1. HfMo2Te8W [Pm]: PBE+D3(BJ) density of states within about 0.4 eV of the Fermi level 0.422 states/eV per atom
2. diamond-cubic Ge [Fd-3m]: DFT (LDA) density 5.439 g/cm³, mean distance to the nearest neighbour 2.433 Å, lattice constant a 5.619 Å, mean distance from the Ge site to its 4 nearest neighbours 2.433 Å; vs experiment: density = 5.32 g/cm³ (fcc, 293 K), a = 5.646 Å (298 K)
3. cubic BP: DFT (PBE) volume 11.7 Å³/atom; vs experiment: volume = 11.68 Å³/atom (diffraction)
4. MgO4Zn3 [I-42m], biaxial ε∥ = -1.5%, (001) plane: DFT (PBEsol) strain normal to the (001) plane 2.248 %
5. WC-type MoN, uniaxial [1-100] strain of +1%: DFT (LDA) volume 9.9 Å³/atom; vs experiment: unstrained MoN (P63mc): volume = 10.01 Å³/atom (diffraction)
6. C15 Mo2Zr, biaxial ε∥ = -0.8%, (001) plane: DFT (r2SCAN) calculated band gap 0.00 eV; vs experiment: unstrained Mo2Zr (Laves, Fd-3m): band gap = 0 eV (a metal, no gap)
7. Ba2FeO6Ta [P4/mmm], (001) in-plane biaxial strain of -3%, no out-of-plane cell relaxation: rev-vdW-DF2+U (remark: not the ground state) calculated band gap 0.00 eV
8. zincblende SiSn, ε = +2% along [111], all other strain components zero: revPBE energy relative to the unstrained cell 3.813 meV/atom, uniaxial stress, positive in tension 2.072 GPa